At the HISS+SOC level, TiIrAl [P-62m] shows a theoretical band-gap energy of 0.00 eV.

At the PET-MAD-S 1.6 (machine-learned potential) level, vacancy-ordered double perovskite Cs2PbCl6 [Fm-3m] shows a volume of 32.5 Å^3/atom. Experiment gives it a volume of 31.57 Å³/atom (diffraction).

At the DD-r²SCANH level, TiSi3C4 [P-4m2] (at 8 GPa) shows a theoretical band-gap energy of 1.89 eV.

At the PET-OMAD-S (machine-learned potential) level, SrPtCu4 [P-6m2] shows a lowest optical phonon frequency at Γ (imaginary shown as negative) of 70.52 cm^-1.

According to r2SCAN, alpha-CdSO4 has an arithmetic mean of the Voigt and Reuss shear moduli of 29.82 GPa, a Hill-averaged Young's modulus of 78.40 GPa, a Hill-averaged Poisson ratio of 0.315, a longitudinal wave speed cL in a polycrystal of 4.835 km/s and a polycrystalline shear wave velocity of 2.515 km/s.

According to HSE06, Ti4GaSn [P-6m2] has a formation energy from the elements of -0.40 eV/atom.

At the vdW-DF-C09 level, Ta2Ge [I4/mcm] shows a volume of 16.7 Å^3/atom.

According to PBEsol, Ti2Ge2O7 [C2/m] (fixed Ti2Si2O7 cell) (remark: without LO-TO splitting) has a highest phonon wavenumber at q = 0 (without LO–TO splitting) of 1050 cm^-1.